Compound & Space group & Functional & Result & experiment \\
\hline
As1 In2 Sb1 Se1 Te5 & Pm & PBE+D3(BJ) & crystal density 6.620 g/cm^3; mean nearest-neighbour distance 2.890 Å; unit cell dimension a 7.187 Å; lattice parameter b 4.165 Å; unit-cell edge length c 9.883 Å; β (conventional cell) 104.2 deg & - \\
Hf5ZrSi2O16 & I-4m2 & r²SCAN & crystal density 8.669 g/cm^3; mean nearest-neighbour distance 1.892 Å; unit cell dimension a 7.049 Å; unit-cell edge length c 9.989 Å; average distance from Zr to its 4 nearest neighbors 2.069 Å; average distance from Hf to its 4 nearest neighbors 2.048 Å & - \\
In3GaAs2Sb2 & P3m1 & GGA-PBE & crystal density 5.335 g/cm^3; mean nearest-neighbour distance 2.665 Å; unit cell dimension a 4.448 Å; unit-cell edge length c 14.67 Å; average distance from Ga to its 4 nearest neighbors 2.666 Å; average distance from In to its 4 nearest neighbors 2.757 Å & - \\
WMoSeTeS2 & P3m1 & rev-vdW-DF2 & crystal density 7.553 g/cm^3; mean nearest-neighbour distance 2.495 Å; unit cell dimension a 3.289 Å; unit-cell edge length c 12.92 Å; average distance from Te to its 3 nearest neighbors 2.714 Å; average distance from S to its 3 nearest neighbors 2.426 Å & - \\
O8 Sc1 Ta2 Y1 & P2 & GGA-PBEsol & crystal density 7.148 g/cm^3; mean nearest-neighbour distance 1.965 Å; unit cell dimension a 4.961 Å; lattice parameter b 5.652 Å; unit-cell edge length c 5.178 Å; β (conventional cell) 93.41 deg & - \\
PbZr2SnO8 & Cmm2 & GGA-PBEsol & crystal density 6.782 g/cm^3; mean nearest-neighbour distance 2.088 Å; unit cell dimension a 6.872 Å; lattice parameter b 6.883 Å; unit-cell edge length c 6.588 Å; average distance from Sn to its 6 nearest neighbors 2.083 Å & - \\
As2 S1 Se2 & C2/m & PBE+D3(BJ) & crystal density 5.117 g/cm^3; mean nearest-neighbour distance 2.504 Å; unit cell dimension a 13.00 Å; lattice parameter b 3.681 Å; unit-cell edge length c 9.263 Å; β (conventional cell) 95.69 deg & - \\
ordered Al$_{0.125}$In$_{0.875}$P$_{0.75}$As$_{0.25}$ & C2 & GGA-PBE & crystal density 4.591 g/cm^3; mean nearest-neighbour distance 2.536 Å; unit cell dimension a 24.52 Å; lattice parameter b 5.954 Å; unit-cell edge length c 5.956 Å; β (conventional cell) 104.0 deg & - \\
ordered Hf$_{0.5}$Zr$_{0.25}$Ti$_{0.25}$O$_2$ & P$\bar{4}$2m & GGA-PBE & crystal density 7.890 g/cm^3; mean nearest-neighbour distance 2.005 Å; unit cell dimension a 5.079 Å; unit-cell edge length c 5.092 Å; average distance from Ti to its 4 nearest neighbors 1.870 Å & - \\
Ba1 Ca1 Nb1 O6 Ti1 & P4mm & GGA-PBE & crystal density 5.276 g/cm^3; mean nearest-neighbour distance 2.139 Å; unit cell dimension a 4.024 Å; unit-cell edge length c 8.051 Å; average distance from Ba to its 12 nearest neighbors 2.889 Å; average distance from Ca to its 12 nearest neighbors 2.815 Å & - \\
Y2Sc6AlGaN10 & P1 & GGA-PBEsol & crystal density 4.958 g/cm^3; mean nearest-neighbour distance 2.167 Å; unit cell dimension a 5.507 Å; lattice parameter b 6.361 Å; unit-cell edge length c 7.183 Å; average distance from Al to its 6 nearest neighbors 2.186 Å & - \\
Cs3RbH4 & Pm-3m & GGA-PBEsol & crystal density 3.408 g/cm^3; mean nearest-neighbour distance 3.098 Å; unit cell dimension a 6.196 Å; average distance from Rb to its 6 nearest neighbors 3.098 Å; average distance from Cs to its 6 nearest neighbors 3.098 Å & - \\
Pb1 Si2 & P$\bar{6}$m2 & GGA-PBE & crystal density 5.427 g/cm^3; mean nearest-neighbour distance 2.483 Å; unit cell dimension a 4.201 Å; unit-cell edge length c 21.09 Å; average distance from Si to its 4 nearest neighbors 2.548 Å & - \\
ordered NbS$_{1.25}$Te$_{0.75}$ & Cm & PBE+D3(BJ) & crystal density 5.963 g/cm^3; mean nearest-neighbour distance 2.539 Å; unit cell dimension a 25.95 Å; lattice parameter b 3.358 Å; unit-cell edge length c 5.890 Å; β (conventional cell) 96.90 deg & - \\
ordered Na$_{0.5}$Li$_{0.5}$VO$_3$ & C2/c & GGA-PBEsol & crystal density 2.808 g/cm^3; mean nearest-neighbour distance 1.781 Å; unit cell dimension a 10.01 Å; lattice parameter b 10.04 Å; unit-cell edge length c 5.778 Å; β (conventional cell) 111.9 deg & a = 10.187, b = 9.074, c = 5.84 Å (on the paper's own axes) \\
Zn4Hf3ZrO12 & R3 & GGA-PBEsol & crystal density 7.820 g/cm^3; mean nearest-neighbour distance 2.005 Å; unit cell dimension a 5.272 Å; unit-cell edge length c 28.59 Å; average distance from Zr to its 6 nearest neighbors 2.100 Å; average distance from Hf to its 6 nearest neighbors 2.079 Å & - \\
ordered Sn$_{0.5}$Si$_{0.25}$Ge$_{0.25}$O$_2$ & P1 & GGA-PBEsol & crystal density 4.457 g/cm^3; mean nearest-neighbour distance 1.785 Å; unit cell dimension a 4.151 Å; lattice parameter b 5.156 Å; unit-cell edge length c 8.116 Å; average distance from Si to its 4 nearest neighbors 1.645 Å & - \\
Ga1 Ge1 Sb1 Sn1 Te5 & P3m1 & rVV10 & crystal density 6.051 g/cm^3; mean nearest-neighbour distance 3.018 Å; unit cell dimension a 4.337 Å; unit-cell edge length c 17.19 Å; average distance from Ge to its 6 nearest neighbors 3.039 Å; average distance from Sn to its 6 nearest neighbors 3.170 Å & - \\
Cd1 Mg1 S3 Zn1 & Cmc2$_1$ & GGA-PBE & crystal density 3.580 g/cm^3; mean nearest-neighbour distance 2.429 Å; unit cell dimension a 4.019 Å; lattice parameter b 21.08 Å; unit-cell edge length c 6.532 Å; average distance from S to its 4 nearest neighbors 2.468 Å & - \\
In2Ga2TeSe3 & Fmm2 & GGA-PBEsol & crystal density 5.932 g/cm^3; mean nearest-neighbour distance 2.651 Å; unit cell dimension a 6.370 Å; lattice parameter b 11.43 Å; unit-cell edge length c 11.29 Å; average distance from Se to its 2 nearest neighbors 2.441 Å & - \\
In5AlN4AsP & Cm & GGA-PBE & crystal density 5.774 g/cm^3; mean nearest-neighbour distance 2.180 Å; unit cell dimension a 13.96 Å; lattice parameter b 3.651 Å; unit-cell edge length c 8.957 Å; β (conventional cell) 106.0 deg & - \\
Al2 Ga1 Lu4 O12 Sc1 & R3 & GGA-PBEsol & crystal density 7.701 g/cm^3; mean nearest-neighbour distance 1.999 Å; unit cell dimension a 5.318 Å; unit-cell edge length c 28.01 Å; average distance from Ga to its 6 nearest neighbors 2.067 Å; average distance from Sc to its 6 nearest neighbors 2.134 Å & - \\
Co1 Ir1 Ni2 Si8 & C2/m & DFT-LDA & crystal density 6.201 g/cm^3; mean nearest-neighbour distance 2.309 Å; unit cell dimension a 12.68 Å; lattice parameter b 3.806 Å; unit-cell edge length c 6.675 Å; β (conventional cell) 99.43 deg & - \\
ordered NbAl$_{2.5}$Ga$_{0.5}$ & C222 & GGA-PBE & crystal density 5.081 g/cm^3; mean nearest-neighbour distance 2.712 Å; unit cell dimension a 5.434 Å; lattice parameter b 8.642 Å; unit-cell edge length c 5.433 Å; average distance from Ga to its 12 nearest neighbors 2.835 Å & - \\